Crystal	Symmetry	System	Method	Remark	Result	experiment
ordered Al$_{0.25}$Ga$_{0.75}$P	P$\bar{4}$3m, #215	(001) biaxial strain, ε = +2.4%	DFT (r2SCAN)	-	harmonic mean of the directional hole effective masses 0.250 m_0; strain energy 10.27 meV/atom; half-trace of the in-plane stress tensor (compression negative) 3.262 GPa	-
ordered Mg$_{0.2}$Cd$_{0.2}$Zn$_{0.6}$Te	R3m, #160	-	MACE-MPA-0+D3(BJ) (machine-learned potential)	-	cell volume per atom 30.8 A^3/atom	-
Cr1 Mo1 S6	Fm$\bar{3}$m, #225	-	DFT (LDA)	-	N(E) within ~0.2 eV of E$_F$ 0.886 states/eV per atom; spin polarisation near the Fermi level 16.76 %; highest spin moment of any atom 0.894 μ_B	-
Al1 Ga2 O6 Sc1	R$\bar{3}$, #148	R$\bar{3}$-type order, 100% pairs of dissimilar atoms	DFT (r2SCAN)	doubtful: it includes the strain energy of another functional's geometry	E$_f$ -2.75 eV/atom	-
La1 Nb1 O4	Cmmm, #65	lattice fixed to that of YNbO$_4$	RPBE	-	harmonic mean of the directional hole effective masses 1.222 m_0	-
antifluorite Mg2Sn	Fm-3m	-	DFT (r2SCAN)	-	B$_0$ 47 GPa	bulk modulus 41.66 GPa (298 K, adiabatic)
Sr3Ni10O17	C2/m	-	PBE+U	-	cell volume per atom 11.5 A^3/atom	-
Ge2 Ru2 Th1	I4/mmm, #139	+1.6% [110] uniaxial strain, lateral dimensions fixed	DFT-PBEsol	-	lowest ω$_{opt}$(Γ) (< 0 if imaginary) 85.94 cm⁻¹	-
wurtzite AlAs	-	(0001) biaxial strain, ε = -3%	rev-vdW-DF2	-	cell volume per atom 22.4 A^3/atom	unstrained AlAs (F-43m): volume 22.67 Å³/atom (diffraction)
Na2SnWO6	R-3	-1.5% biaxial strain in the (0001) plane	PET-OMAD-S (machine-learned potential)	-	cell volume per atom 11.6 A^3/atom	-
Au1 H1 O2	-	2D slab, uniaxially strained by +1.5% along a shortest lattice vector, transverse dimensions unchanged	DFT-PBEsol	-	theoretical band gap 1.21 eV	-
RhNiAl2	P4/mmm	-	DFT-PBE	-	B$_0$ 176 GPa	-
Cu2Cl3	R-3c	-	MACE-MPA-0 (machine-learned potential)	-	E$_f$ -0.56 eV/atom	-
MnCu$_2$Al Heusler alloy	-	-	DFT (r2SCAN)	-	N(E) within ~0.2 eV of E$_F$ 0.310 states/eV per atom; average Fermi velocity 8.451 10⁵ m/s; spin polarisation near the Fermi level -9.08 %; highest spin moment of any atom 3.733 μ_B	ordered moment 3.7 μB (for Mn, 77 K, neutron diffraction)
Ni1 Ru1	R$\bar{3}$m, #166	-	DFT (LDA)	-	N(E) within ~0.2 eV of E$_F$ 1.311 states/eV per atom; average Fermi velocity 3.732 10⁵ m/s	-
Au1 Cu1 Sn8	C222, #21	uniaxially strained by +1% along [010]	DFT-PBE	doubtful: the k-mesh, or the interpolation on it, may be too coarse	cell volume per atom 25.5 A^3/atom	-